Experimentally, Ag3AuS2 (P4132) has a volume of 19.13 Å³/atom (diffraction). According to r²SCAN+D3(BJ)-ATM, orthorhombic Ag$_{3}$AuS$_{2}$ [Ibam] (remark: doubtful: it relaxed to a cell whose proportions differ from the given one's by over 8%) has an average volume per atom of 19.2 Å³/atom.

According to HSE06, Mg2BN2Br [C2/c] has an average volume per atom of 15.5 Å³/atom.

According to AM05, tetragonal MgAuZn$_{2}$ [I$\bar{4}$m2] has an average volume per atom of 15.6 Å³/atom.

Experimentally, TiCu2Al (Fm-3m) has a volume of 13.66 Å³/atom (diffraction). At the EAM (force field) level, L21 TiCu$_{2}$Al shows an average volume per atom of 14.5 Å³/atom.

According to HSE06, tetragonal SrLiAgO$_{2}$ [P$\bar{4}$m2] has an average volume per atom of 15.5 Å³/atom.

According to SevenNet-0 (machine-learned potential), Ca2Sc3InO8 [Cm] has an average volume per atom of 12.4 Å³/atom.

According to LDA, cubic Sn$_{4}$TeSe$_{3}$ [Pm$\bar{3}$m] has an average volume per atom of 27.5 Å³/atom.

According to GGA-PBEsol, monoclinic Pd$_{2}$NiTe$_{4}$ [C2/m] has an average volume per atom of 21.5 Å³/atom.